Computed values

tetragonal zirconium titanium oxide (Zr3TiO8) in I-42m, +1.6% biaxial strain in the (001) plane
functional: optB88-vdW
computed smallest direct gap: 3.438 eV

cubic intermetallic Ti3Cu in Pm-3m, -0.5% biaxial strain in the (110) plane
functional: rSCAN
computed band gap: 0.00 eV

orthorhombic manganese iron germanide (MnFeGe) in Pmmn
functional: PBEsol
lattice constant a: 3.127 Å
lattice constant b: 3.756 Å
lattice constant c: 6.443 Å
density: 8.047 g/cm³
mean distance to the nearest neighbour: 2.409 Å
shortest distance from Fe to its first shell of neighbours: 2.408 Å

NbCr6Mo in P4/mmm
functional: r2SCAN+rVV10
density of states within about 0.2 eV of the Fermi level: 0.502 states/eV per atom

rhombohedral tin titanium oxide (SnTiO3) in R-3c
functional: M08-SO
median energy of the optical transitions: 9.262 eV

HgZn4S2Te3 in Cm, -0.75% biaxial strain in the (001) plane
functional: r2SCAN
volume: 25.7 Å³/atom

tetragonal uranium silver silicide (UAg2Si2) in P4/nmm
functional: PBEsol
remark: doubtful
lattice constant a: 4.154 Å
lattice constant c: 10.49 Å

Al5Ag in Pmma
functional: PBEsol
remark: without LO-TO splitting
highest zone-center phonon: 327 cm-1

triclinic PdTe2Br6 in P-1
functional: rVV10
computed smallest direct gap: 1.299 eV

monoclinic intermetallic Fe5CoNi in Cm, -1.5% biaxial strain in the (100) plane
functional: optB88-vdW
magnetic moment: 2.20 μB/atom

monoclinic indium palladium bismuth antimonide (InPd4BiSb2) in Cc
functional: PBEsol
volume: 20.4 Å³/atom

monoclinic tantalum niobium palladium selenide (TaNbPdSe6) in Cm, on the lattice of TaNbPdS6
functional: rVV10
density of states within about 0.2 eV of the Fermi level: 0.215 states/eV per atom

monoclinic intermetallic La3Hg2Sn4 in C2/m
functional: r2SCAN
density of states within about 0.2 eV of the Fermi level: 0.354 states/eV per atom
shear modulus (Hill average): 31.38 GPa
Young's modulus (Hill average): 79.47 GPa
Poisson's ratio (Hill average): 0.267
longitudinal speed of sound in a polycrystal: 3.499 km/s
transverse speed of sound in a polycrystal: 1.974 km/s

trigonal intermetallic PtCu5In4 in P3m1
functional: WC
remark: doubtful
density of states within about 0.2 eV of the Fermi level: 0.415 states/eV per atom

tetragonal intermetallic Ag5Cu3 in I4mm, -3% uniaxial strain along [100], other dimensions held
functional: LDA
density of states within about 0.2 eV of the Fermi level: 0.247 states/eV per atom

ZrVW in Imma, +2.4% uniaxial strain along [001]
functional: LDA
computed band gap: 0.00 eV

monoclinic P4SO6 in P21/c, at 1 GPa
functional: LDA
electron effective mass: 1.34 m_e

RbFeF6 in R-3
functional: PBEsol
volume: 15.3 Å³/atom

hexagonal PdTe (palladium monotelluride) in P63mc
functional: PBEsol
volume: 25.4 Å³/atom
expt.: PdTe (P63/mmc): volume = 21.17 Å³/atom (diffraction)

orthorhombic intermetallic Mn4FeNi3 in Pmmm, +2% uniaxial strain along [010]
functional: r2SCAN
magnetic moment: 2.37 μB/atom

orthorhombic Sn (tin) in Cmcm
functional: r2SCAN+D3(BJ)
volume: 37.6 Å³/atom
expt.: Sn (I41/amd): volume = 27.05 Å³/atom (diffraction)

trigonal palladium platinum manganese telluride (PdPtMnTe6) in P312
functional: PBEsol
density of states within about 0.2 eV of the Fermi level: 0.567 states/eV per atom
spin polarisation near the Fermi level: -25.34 %
largest spin moment on one atom: 2.774 μB

tetragonal platinum zinc antimonide (Pt6ZnSb) in P4/mmm
functional: HSE06
density of states within about 0.2 eV of the Fermi level: 0.351 states/eV per atom

cesium silver bismuth chloride double perovskite in Fm-3m, -2.25% biaxial strain in the (001) plane, other dimensions held
functional: r2SCAN
hole mass (harmonic mean over directions): 0.386 m_e
energy relative to the unstrained cell: 8.502 meV/atom
mean in-plane stress, positive in tension: -1.853 GPa